According to rVV10, tetradymite-type Sb2SeTe2 [#166] has a length of lattice vector a of 4.296 angstrom, a cell length c of 30.24 angstrom, a ρ of 5.955 g/cc and an avg. NN distance r_NN of 3.047 angstrom. Experimentally, it has a = 4.178, c = 29.896 Å (rhombohedral tetradymite, 300 K, hexagonal setting, powder XRD).